| Crystal | Space group | System | Theory | Remark | ω_max(Γ) [cm⁻¹] | observed |
|---|---|---|---|---|---|---|
| pyrite-type NiAs2 | Pa-3 | - | PBEsol | without LO-TO splitting | 281 | - |
| BeZnSeTe | P3m1 | +1.5% biaxial strain in the (0001) plane | PBEsol | without LO-TO splitting | 502 | - |
| BeWO₄ | F4̄3m, no. 216 | - | SevenNet-0 (machine-learned potential) | without LO-TO splitting | 1034 | - |
| layered LiRhO2 | R-3m | - | PBEsol | without LO-TO splitting | 506 | - |
| Pd₃Cu₃Sn₂ | P6̄m2, no. 187 | - | r2SCAN | without LO-TO splitting | 216 | - |
| rock salt HfN | Fm3̄m, no. 225 | - | r2SCAN | without LO-TO splitting | 493 | - |
| rhombohedral KNbO₃ | R3m, no. 160 | at 6 GPa | PBEsol | without LO-TO splitting | 571 | KNbO3 (R3m) at ambient pressure: highest zone-centre phonon 600 cm⁻¹ (A1(TO) frequency) |
| W₅Nb₃ | R32, no. 155 | - | PET-OMat-S (machine-learned potential) | without LO-TO splitting | 270 | - |
| NiSi₂ | Fm3̄m, no. 225 | +3% shear strain between [001] and [110] | GFN1-xTB (tight binding) | without LO-TO splitting | 201 | - |
| AuPd₂Sn | P6̄m2, no. 187 | - | PBEsol | doubtful: it relaxed to a cell whose proportions differ from the given one's by over 8%; without LO-TO splitting | 221 | - |
| AgTlSe2 | I-42d | - | PBEsol | without LO-TO splitting | 178 | - |
| perovskite KZnF₃ | - | at 3 GPa | PBEsol | without LO-TO splitting | 460 | KZnF3 (cubic perovskite, Pm-3m) at ambient pressure: highest zone-centre phonon 440 cm⁻¹ (highest of three infrared-active f1u modes, infrared absorption) |
| TaSiC2 | P3m1 | - | PBEsol | without LO-TO splitting | 819 | - |
| TiMoN₂ | P6̄m2, no. 187 | - | r2SCAN | without LO-TO splitting | 597 | - |
| thortveitite (Sc2Si2O7) | C2/m | - | PET-OMAD-S (machine-learned potential) | without LO-TO splitting | 1128 | - |
| CsSnAs | P6₃mc, no. 186 | - | PBEsol | without LO-TO splitting | 204 | - |
| anatase (TiO₂) | - | at 5 GPa | PET-OMAD-S (machine-learned potential) | without LO-TO splitting | 632 | TiO2 (anatase, I41/amd) at ambient pressure: highest zone-centre phonon 639 cm⁻¹ (powder, Raman) |
| TlI | Fm-3m | - | PET-OMAD-S (machine-learned potential) | without LO-TO splitting | 52 | TlI (CsCl type, Pm-3m): zone-centre TO phonon 52 cm⁻¹ |
| B2AsSb | P-4m2 | - | PET-MAD-S 1.6 (machine-learned potential) | without LO-TO splitting | 697 | - |
| LaCo₂B₂ | I4/mmm, no. 139 | +2% uniaxial strain along [001] | CHGNet 0.3.0 (machine-learned potential) | without LO-TO splitting | 582 | - |
| D022 NbNi₃ | - | - | PBEsol | without LO-TO splitting | 245 | - |
| B2 TiRu | Pm-3m | -0.5% biaxial strain in the (001) plane | PBE | without LO-TO splitting | 221 | - |
| CuRhAl₂ | P4/mmm, no. 123 | - | PBEsol | without LO-TO splitting | 334 | - |
| HfNbC | R3m, no. 160 | - | PET-MAD-S 1.6 (machine-learned potential) | without LO-TO splitting | 584 | - |